First-principles data

Cu₄BrCl₃ (space group #215) by GFN1-xTB (tight binding) => longitudinal speed of sound in a polycrystal 4.176 km/s, transverse speed of sound in a polycrystal 1.711 km/s, elastic Debye temperature 206.8 K
zinc telluride by bond-order (force field) => longitudinal speed of sound in a polycrystal 3.842 km/s, transverse speed of sound in a polycrystal 1.896 km/s, elastic Debye temperature 210.2 K; vs experimental value: longitudinal speed of sound 3.8 km/s (298 K), Debye temperature 223 K
AlIn2Ga3N6 (space group Cm) by GFN1-xTB (tight binding) => longitudinal speed of sound in a polycrystal 5.183 km/s, transverse speed of sound in a polycrystal 2.754 km/s, elastic Debye temperature 378.9 K
MnNiAs (space group #216) by SevenNet-0 (machine-learned potential) => longitudinal speed of sound in a polycrystal 4.177 km/s, transverse speed of sound in a polycrystal 1.965 km/s, elastic Debye temperature 270.2 K
gallium monophosphide by GFN1-xTB (tight binding) => longitudinal speed of sound in a polycrystal 5.655 km/s, transverse speed of sound in a polycrystal 3.159 km/s, elastic Debye temperature 370.7 K; vs experimental value: longitudinal speed of sound 6.33 km/s, transverse speed of sound 3.75 km/s, Debye temperature 446 K (sphalerite)
galena (lead monosulfide) by rVV10+SOC (remark: doubtful) => longitudinal speed of sound in a polycrystal 3.570 km/s, transverse speed of sound in a polycrystal 1.989 km/s, elastic Debye temperature 219.1 K; vs experimental value: longitudinal speed of sound 3450 m/s (300 K, ultrasonic pulse-echo), transverse speed of sound 1900 m/s (300 K, ultrasonic pulse-echo), Debye temperature 229 K (rock salt, 300 K)
In₂Al₃GaN₆ (space group #8) by PET-OMat-S+D3(BJ) (machine-learned potential) => longitudinal speed of sound in a polycrystal 7.370 km/s, transverse speed of sound in a polycrystal 4.122 km/s, elastic Debye temperature 593.3 K
cubic perovskite strontium tin oxide by DFT-PBE => longitudinal speed of sound in a polycrystal 6.543 km/s, transverse speed of sound in a polycrystal 3.806 km/s, elastic Debye temperature 522.8 K
Sn₄As₃P (space group #221) by DFT-PBE => longitudinal speed of sound in a polycrystal 4.198 km/s, transverse speed of sound in a polycrystal 2.333 km/s, elastic Debye temperature 268.7 K
vacancy-ordered double perovskite cesium chlorostannate by DFT-PBEsol => longitudinal speed of sound in a polycrystal 2.301 km/s, transverse speed of sound in a polycrystal 1.300 km/s, elastic Debye temperature 137.2 K
Al₈AsP₇ (space group #156) by SevenNet-l3i5 (machine-learned potential) => longitudinal speed of sound in a polycrystal 7.396 km/s, transverse speed of sound in a polycrystal 3.989 km/s, elastic Debye temperature 479.4 K
La₄Hf₃ZrO₁₄ (space group #166) by DFT (r2SCAN) => longitudinal speed of sound in a polycrystal 6.329 km/s, transverse speed of sound in a polycrystal 3.538 km/s, elastic Debye temperature 483.7 K
In₃AlGaP₅ (space group #8) by GFN1-xTB (tight binding) => longitudinal speed of sound in a polycrystal 5.228 km/s, transverse speed of sound in a polycrystal 2.760 km/s, elastic Debye temperature 317.4 K
CoCu₃ (space group #221) by DFT-PBE => longitudinal speed of sound in a polycrystal 4.942 km/s, transverse speed of sound in a polycrystal 2.392 km/s, elastic Debye temperature 352.0 K
NaCl-type stannous selenide by PET-OMAD-S (machine-learned potential) => longitudinal speed of sound in a polycrystal 3.720 km/s, transverse speed of sound in a polycrystal 1.895 km/s, elastic Debye temperature 212.6 K; vs experimental value: SnSe (Pnma): longitudinal speed of sound 2730 m/s (ultrasonic pulse echo), transverse speed of sound 1250 m/s, or 1.25 km/s (ultrasonic pulse echo), Debye temperature 189 K (polycrystal, calorimetric, T^3 term of the low-temperature heat capacity)
La4MgZn3 (space group Im-3m) by DFT-PBE => longitudinal speed of sound in a polycrystal 3.554 km/s, transverse speed of sound in a polycrystal 2.003 km/s, elastic Debye temperature 219.3 K